Simulation summary

SevenNet-l3i5 (machine-learned potential) run on TaRu₂Co (space group #25) finished: shear modulus (Hill average) = 41.95 GPa, Young's modulus (Hill average) = 119.2 GPa, Poisson's ratio (Hill average) = 0.420, longitudinal speed of sound in a polycrystal = 4.838 km/s, transverse speed of sound in a polycrystal = 1.794 km/s, elastic Debye temperature = 251.1 K
Stillinger-Weber (force field) run on Zn₅HgSSe₅ (space group #146) finished: shear modulus (Hill average) = 29.12 GPa, Young's modulus (Hill average) = 77.09 GPa, elastic constant C11 = 112.4 GPa, elastic constant C12 = 54.00 GPa, elastic constant C13 = 50.70 GPa, elastic constant C33 = 120.9 GPa
PET-MAD-S 1.6 (machine-learned potential) run on Nb₂V₂Pt (space group #6), Pm atomic arrangement with 55% mixed pairs finished: shear modulus (Hill average) = 55.34 GPa, Young's modulus (Hill average) = 150.4 GPa, highest zone-centre vibration of the computed cell = 303.9 cm⁻¹, energy relative to the P2/m order = -7.367 meV/atom, Poisson's ratio (Hill average) = 0.359, longitudinal speed of sound in a polycrystal = 4.951 km/s
PET-OMAD-S (machine-learned potential) run on B2 RuAl finished: shear modulus (Hill average) = 98.93 GPa, Young's modulus (Hill average) = 255.6 GPa, elastic constant C11 = 299.7 GPa, elastic constant C12 = 157.2 GPa, elastic constant C44 = 123.2 GPa, Poisson's ratio (Hill average) = 0.292; vs observed: shear modulus 106 GPa (polycrystal, experimental column of Table 8), Young's modulus 267 GPa, Poisson's ratio 0.28 (polycrystal, experimental column of Table 8)
PET-MAD-S 1.6 (machine-learned potential) run on BeZn₄S₃Se₂ (space group #119) finished: shear modulus (Hill average) = 37.03 GPa, Young's modulus (Hill average) = 94.82 GPa, elastic constant C11 = 128.6 GPa, elastic constant C12 = 29.19 GPa, elastic constant C13 = 56.73 GPa, elastic constant C33 = 105.0 GPa
PET-MAD-S 1.6+D3(BJ) (machine-learned potential) run on Cd₄MgS₅ (space group #119) finished: shear modulus (Hill average) = 15.11 GPa, Young's modulus (Hill average) = 41.90 GPa, elastic constant C11 = 87.53 GPa, elastic constant C12 = 40.59 GPa, elastic constant C13 = 56.60 GPa, elastic constant C33 = 71.75 GPa
PET-OMAD-S (machine-learned potential) run on delta-WN (space group #187) finished: shear modulus (Hill average) = 116.8 GPa, Young's modulus (Hill average) = 316.4 GPa, energy relative to the Pnma structure = 97.06 meV/atom, Poisson's ratio (Hill average) = 0.354, longitudinal speed of sound in a polycrystal = 5.636 km/s, transverse speed of sound in a polycrystal = 2.681 km/s; vs observed: WN (phase not stated): Young's modulus 390 GPa (single crystal)
r2SCAN run on Li₂MnGeSe₄ (space group #121) finished: shear modulus (Hill average) = 15.94 GPa, Young's modulus (Hill average) = 42.01 GPa, elastic constant C11 = 56.25 GPa, elastic constant C12 = 38.51 GPa, elastic constant C13 = 28.54 GPa, elastic constant C33 = 47.66 GPa
PET-OMat-S (machine-learned potential) run on Mn4Co2SnSi (space group P-4m2) finished: shear modulus (Hill average) = 85.13 GPa, Young's modulus (Hill average) = 222.8 GPa, elastic constant C11 = 328.0 GPa, elastic constant C12 = 88.24 GPa, elastic constant C13 = 167.8 GPa, elastic constant C33 = 243.1 GPa
PBEsol run on SrBiFeSnO₆ (space group #146) (remark: not the ground state) finished: shear modulus (Hill average) = 59.06 GPa, Young's modulus (Hill average) = 154.9 GPa, elastic constant C11 = 241.7 GPa, elastic constant C12 = 131.0 GPa, elastic constant C13 = 79.19 GPa, elastic constant C33 = 191.2 GPa
PBEsol run on CuAu-ordered InGaSb2 (space group P-4m2) finished: shear modulus (Hill average) = 24.39 GPa, Young's modulus (Hill average) = 62.32 GPa, elastic constant C11 = 82.56 GPa, elastic constant C12 = 21.41 GPa, elastic constant C13 = 35.56 GPa, elastic constant C33 = 70.18 GPa
PBEsol run on CuNbO₃ (space group #12) finished: shear modulus (Hill average) = 22.14 GPa, Young's modulus (Hill average) = 57.31 GPa, Poisson's ratio (Hill average) = 0.294, longitudinal speed of sound in a polycrystal = 3.927 km/s
PET-MAD-S 1.6 (machine-learned potential) run on Sn₅Pb₃Si₂ (space group #44) finished: shear modulus (Hill average) = 17.82 GPa, Young's modulus (Hill average) = 46.82 GPa, Poisson's ratio (Hill average) = 0.314, longitudinal speed of sound in a polycrystal = 3.243 km/s, transverse speed of sound in a polycrystal = 1.689 km/s, elastic Debye temperature = 174.0 K
PET-OMAD-S (machine-learned potential) run on Ti₃Mo₅ (space group #44) finished: shear modulus (Hill average) = 44.52 GPa, Young's modulus (Hill average) = 123.5 GPa, Poisson's ratio (Hill average) = 0.388, longitudinal speed of sound in a polycrystal = 5.361 km/s, transverse speed of sound in a polycrystal = 2.298 km/s, elastic Debye temperature = 311.1 K
GFN1-xTB (tight binding) run on Ga₃AlBP₅ (space group #160) finished: shear modulus (Hill average) = 38.65 GPa, Young's modulus (Hill average) = 99.89 GPa, elastic constant C11 = 129.6 GPa, elastic constant C12 = 61.61 GPa, elastic constant C13 = 43.85 GPa, elastic constant C33 = 164.3 GPa
MACE-MPA-0 (machine-learned potential) run on ScCr5 (space group C2/m) finished: shear modulus (Hill average) = 60.73 GPa, Young's modulus (Hill average) = 161.0 GPa, Poisson's ratio (Hill average) = 0.325, longitudinal speed of sound in a polycrystal = 6.041 km/s, transverse speed of sound in a polycrystal = 3.074 km/s, elastic Debye temperature = 434.7 K
PET-OMat-S (machine-learned potential) run on TiWNi₂Si₄ (space group #10) finished: shear modulus (Hill average) = 74.07 GPa, Young's modulus (Hill average) = 192.4 GPa, Poisson's ratio (Hill average) = 0.299, longitudinal speed of sound in a polycrystal = 6.001 km/s, transverse speed of sound in a polycrystal = 3.215 km/s, elastic Debye temperature = 450.4 K
EAM (force field) run on Ni3PtCu3 (space group R3m) finished: shear modulus (Hill average) = 59.69 GPa, Young's modulus (Hill average) = 157.6 GPa, elastic constant C11 = 244.9 GPa, elastic constant C12 = 107.7 GPa, elastic constant C13 = 85.56 GPa, elastic constant C33 = 264.2 GPa
AM05 run on CaLu2O4 (space group Fd-3m) finished: shear modulus (Hill average) = 49.19 GPa, Young's modulus (Hill average) = 130.1 GPa, elastic constant C11 = 165.0 GPa, elastic constant C12 = 100.7 GPa, elastic constant C44 = 65.38 GPa
PET-OMat-S (machine-learned potential) run on MnH₂ (space group #225) finished: shear modulus (Hill average) = 54.41 GPa, Young's modulus (Hill average) = 137.1 GPa, Poisson's ratio (Hill average) = 0.260, longitudinal speed of sound in a polycrystal = 5.742 km/s, transverse speed of sound in a polycrystal = 3.272 km/s, elastic Debye temperature = 589.2 K
PET-OMat-S (machine-learned potential) run on B3 AlSb finished: shear modulus (Hill average) = 28.39 GPa, Young's modulus (Hill average) = 71.44 GPa, elastic constant C11 = 75.28 GPa, elastic constant C12 = 36.27 GPa, elastic constant C44 = 36.51 GPa, Poisson's ratio (Hill average) = 0.258; vs observed: shear modulus 31.1 GPa (zincblende, isotropic polycrystal average), Young's modulus 79.4 GPa (zincblende, isotropic polycrystal average), C11 87.7 GPa (single crystal, 300 K), C12 44.27 GPa (single crystal, 300 K), C44 41.55 GPa (sphalerite, 300 K, ultrasonic wave propagation), Poisson's ratio 0.33 (zincblende)
SevenNet-0 (machine-learned potential) run on Ba₂Zn₇Al (space group #115) finished: shear modulus (Hill average) = 10.38 GPa, Young's modulus (Hill average) = 28.44 GPa, elastic constant C11 = 47.70 GPa, elastic constant C12 = 21.82 GPa, elastic constant C13 = 35.38 GPa, elastic constant C33 = 61.55 GPa
PET-OMat-S (machine-learned potential) run on Ta₅WCo₄ (space group #123) finished: shear modulus (Hill average) = 61.73 GPa, Young's modulus (Hill average) = 168.1 GPa, elastic constant C11 = 280.5 GPa, elastic constant C12 = 177.5 GPa, elastic constant C13 = 166.4 GPa, elastic constant C33 = 247.7 GPa
MACE-MPA-0 (machine-learned potential) run on YBiO₂Te (space group #11) finished: shear modulus (Hill average) = 20.73 GPa, Young's modulus (Hill average) = 55.57 GPa, Poisson's ratio (Hill average) = 0.340, longitudinal speed of sound in a polycrystal = 3.494 km/s, transverse speed of sound in a polycrystal = 1.720 km/s, elastic Debye temperature = 206.2 K
SevenNet-0 (machine-learned potential) run on CdOsF₆ (space group #148) finished: shear modulus (Hill average) = 11.15 GPa, Young's modulus (Hill average) = 26.92 GPa, elastic constant C11 = 24.81 GPa, elastic constant C12 = 3.01 GPa, elastic constant C13 = 14.02 GPa, elastic constant C33 = 38.88 GPa
GFN1-xTB (tight binding) run on zinc-blende SnGe finished: shear modulus (Hill average) = 22.94 GPa, Young's modulus (Hill average) = 61.58 GPa, elastic constant C11 = 86.49 GPa, elastic constant C12 = 54.33 GPa, elastic constant C44 = 29.10 GPa, Poisson's ratio (Hill average) = 0.342
SevenNet-l3i5 (machine-learned potential) run on BeCd5Se6 (space group P3m1) finished: shear modulus (Hill average) = 11.65 GPa, Young's modulus (Hill average) = 32.27 GPa, elastic constant C11 = 57.78 GPa, elastic constant C12 = 42.24 GPa, elastic constant C13 = 34.25 GPa, elastic constant C33 = 85.46 GPa
PET-MAD-S 1.6 (machine-learned potential) run on Nb₂Au₄Cd₃ (space group #164), keeping the Zr₂Au₄Cd₃ lattice finished: shear modulus (Hill average) = 26.96 GPa, Young's modulus (Hill average) = 73.44 GPa, elastic constant C11 = 155.1 GPa, elastic constant C12 = 77.71 GPa, elastic constant C13 = 57.26 GPa, elastic constant C33 = 118.1 GPa
GFN1-xTB (tight binding) run on hexagonal diamond Sn finished: shear modulus (Hill average) = 20.65 GPa, Young's modulus (Hill average) = 55.35 GPa, elastic constant C11 = 87.95 GPa, elastic constant C12 = 46.53 GPa, elastic constant C13 = 39.13 GPa, elastic constant C33 = 94.41 GPa; vs observed: Sn (I41/amd): shear modulus 19 GPa (single crystal); Sn (tetragonal (white tin), I41/amd): Young's modulus 53 GPa
r2SCAN run on In₂BP₂As (space group #8) finished: shear modulus (Hill average) = 44.70 GPa, Young's modulus (Hill average) = 113.1 GPa, Poisson's ratio (Hill average) = 0.266, Vickers hardness (empirical estimate) = 6.750 GPa, longitudinal speed of sound in a polycrystal = 5.310 km/s
MACE-MPA-0 (machine-learned potential) run on CoNi3PbGe (space group P3m1) finished: shear modulus (Hill average) = 23.89 GPa, Young's modulus (Hill average) = 65.81 GPa, elastic constant C11 = 205.1 GPa, elastic constant C12 = 108.0 GPa, elastic constant C13 = 91.31 GPa, elastic constant C33 = 70.42 GPa
SevenNet-l3i5 (machine-learned potential) run on Ba₂ZrSnO₆ (space group #123) finished: shear modulus (Hill average) = 88.75 GPa, Young's modulus (Hill average) = 221.7 GPa, Poisson's ratio (Hill average) = 0.249, longitudinal speed of sound in a polycrystal = 6.432 km/s, transverse speed of sound in a polycrystal = 3.719 km/s, elastic Debye temperature = 498.1 K